Simulation summary

revTPSS run on BiFeO3 (R3m) finished: hole eff. mass (directional harmonic avg.) = 1.124 m_0, largest local magnetic moment (spin contribution) = 3.767 μB [measured: BiFeO3 (rhombohedrally distorted perovskite, R3c): ordered moment = 4.11 μB (single crystal, for Fe)]
PBE run on Lu2Ge2O5 (P-3m1), at 3 GPa (remark: doubtful) finished: hole eff. mass (directional harmonic avg.) = 1.563 m_0